DFT results

compound & symmetry & case & functional & result & measured \\
\hline
ZrTa₃O₆ & R3̄ & - & r2SCAN & bulk modulus 153 GPa & - \\
NiCo₂FeSe₄ & I4̄ & transition: Curie & PBE linear response, Monte Carlo & T_C (linear response) 387 K & - \\
Cs₂LiCo(CN)₆ & Fm3̄m & - & r2SCAN & theoretical density 2.83 g cm⁻³; energy above the lowest-energy combination of other phases 49 meV atom⁻¹; cohesive energy E_c 5.39 eV per atom & - \\
SrSiF₆ & R3̄ & - & r2SCAN & theoretical density 3.48 g cm⁻³; energy above the lowest-energy combination of other phases 31 meV atom⁻¹; cohesive energy E_c 5.25 eV per atom & - \\
VReCl6 & R3 & transition: Néel & PBE+U linear response & linear-response Curie–Weiss temperature Θ_CW -372 K; magnon band width W_mag (linear-response method) 66 meV; magnon velocity from linear response 24.6 km/s & - \\
MgMnF₆ & R3̄ & - & HSE06 & calculated min. direct gap 5.21 eV & - \\
Mg₃BN₃ & P6₃/m & - & a learned potential, at 300 K with vibrations, on a structure that the potential relaxed and DFT didn't & MLIP atomic volume at room temperature with phonon contributions 12.89 Å³/atom & Mg3BN3 (P63/mmc): volume 12.46 Å³/atom (diffraction) \\
Cs3Sn2Br7 & I4/mmm & - & r2SCAN & mean atomic volume 41.9 Å³/atom & - \\
SrB2O4 & C2/c & - & r2SCAN & theoretical density 3.35 g cm⁻³; energy above the lowest-energy combination of other phases 10 meV atom⁻¹; cohesive energy E_c 6.56 eV per atom & - \\
RbAuI₃ & I4/mmm & - & HSEsol & calculated min. direct gap 0.99 eV; theoretical density 5.52 g cm⁻³; energy above the lowest-energy combination of other phases 13 meV atom⁻¹ & - \\
cubic GaV₄Se₈ & - & - & PBE & net spin moment 0.38 Bohr magnetons per atom & GaV4Se8 (rhombohedral lacunar spinel, R3m): saturation moment per atom 0.06462 μB (single crystal, in a saturating field, SQUID magnetometry) \\
NaV2H6 & P4/mmm & - & r2SCAN & net spin moment 0.00 Bohr magnetons per atom & - \\
CaCdHf₂O₆ & Pmn2₁ & - & r²SCANh & calculated min. direct gap 4.82 eV; calculated band gap with SOC 4.79 eV; theoretical density 8.04 g cm⁻³; energy above the lowest-energy combination of other phases 10 meV atom⁻¹ & - \\
K6Ni2O7 & P-1 & - & r2SCAN & theoretical density 2.94 g cm⁻³; energy above the lowest-energy combination of other phases 32 meV atom⁻¹; cohesive energy E_c 3.57 eV per atom & - \\
β-Nb₂C & P3̄1m & - & r2SCAN & net spin moment 0.00 Bohr magnetons per atom & - \\
KMnHCl₂ & P4/mmm & - & r²SCAN+U+rVV10 & theoretical density 2.72 g cm⁻³; energy above the lowest-energy combination of other phases 49 meV atom⁻¹ & - \\
PuOCl & P4/nmm & - & r2SCAN & max. atomic moment 4.39 μB; energy change from FM to the most stable non-FM ordering 2 meV per magnetic atom & - \\
Cs₂AgWBr₆ & Fm3̄m & - & r²SCAN+rVV10 & theoretical density 5.45 g cm⁻³; energy above the lowest-energy combination of other phases 59 meV atom⁻¹; cohesive energy E_c 3.33 eV per atom & - \\
Mn2GeSe4 & I-42m & - & r2SCAN & calculated min. direct gap 2.07 eV & - \\
Sr₂NiRuO₆ & I4/m & - & r²SCAN+U & mean atomic volume 12.0 Å³/atom & - \\
HgBrF & P4/nmm & - & HSE06 & calculated min. direct gap 2.00 eV & - \\
CoWN₂ & P6₃/mmc & - & PBE & net spin moment 0.00 Bohr magnetons per atom & - \\
NiTaTe₂ & Pmna & - & r²SCAN+rVV10 & mean atomic volume 22.6 Å³/atom & - \\
Bi2CuO2Br3 & Imm2 & - & r²SCANh & net spin moment 0.00 Bohr magnetons per atom & - \\